formula	space group	functional	result	experiment
PuS2	P4/nmm	r2SCAN meta-GGA	largest sphere-integrated spin magnetisation 4.67 μB	-
Ge₆MgMn₆	No. 71	r2SCAN meta-GGA	largest sphere-integrated spin magnetisation 3.19 μB; E(best non-AM order) − E(best AM order) -131 meV per magnetic atom	Ge6MgMn6 (P6/mmm): ordered moment 2.02 μB (for Mn, 1.4 K, neutron powder diffraction)